When In4PAs3 (R3m) is calculated with HSE06 hybrid DFT, the computed energy gap is 0.58 eV. When MnTa2W2Cr (C2/m, monoclinic) is calculated with DFT (PBE), the computed energy gap is 0.00 eV. When γ-GaSe (-0.8% biaxial strain in the (0001) plane) is calculated with PBEsol+D3(BJ), the computed energy gap is 0.85 eV. Measurements on unstrained GaSe (R3m) find a band gap of 2.0 eV. We ran DFT-LDA on FeTe2 (P63/mmc) and found that its computed energy gap is 0.00 eV. As measured, FeTe2 (Pnnm) has a band gap of 0.92 eV (thermal gap).